Calculated properties

Mg2CdZnSe4 [P-4m2, tetragonal] / GGA-PBEsol / calculated smallest direct gap: 1.549 eV
AgAuBr2Cl2 [P-1, triclinic], (001)-plane biaxial strain: -4.5% / r²SCAN+D3(BJ) / calculated smallest direct gap: 0.504 eV
In2BAs2Sb [Imm2, orthorhombic] / GW (G0W0@r²SCAN) / calculated smallest direct gap: 0.686 eV
CsRbS2 [Imm2] / M05-2X / calculated smallest direct gap: 5.090 eV
GaB2N2P [I-4m2, tetragonal] / DFT-LDA / calculated smallest direct gap: 0.961 eV
GeZr2TiO8 [Cmm2] / GW (G0W0@HSE06) / calculated smallest direct gap: 4.319 eV
monoclinic HfO2, (010)-plane biaxial strain: +1% / DD-PBE0 / calculated smallest direct gap: 6.083 eV [lab value: unstrained HfO2 (monoclinic, P21/c): smallest direct gap = 5.61 eV (powder, 300 K, diffuse reflectance)]
Bi2Se2IBr [Pm, monoclinic] / TASK / calculated smallest direct gap: 2.608 eV